Computed values

In the lab, bulk SiO2 (P42/mnm) shows an optical gap of 8.75 eV (single crystal, 290 K, optical absorption threshold). The (100) facet of stishovite (silicon(IV) oxide) (d_slab = 4.2 Å) was studied in HSE06@PBE, where its computed Eg^dir equals 6.701 eV.

Within HSE06+D3(BJ), an atomically thin sheet of SbTeCl in P3m1 (1 layer thick) is found to have a computed Eg^dir of 2.564 eV and a directionally averaged hole effective mass (harmonic mean) of 0.935 mₑ.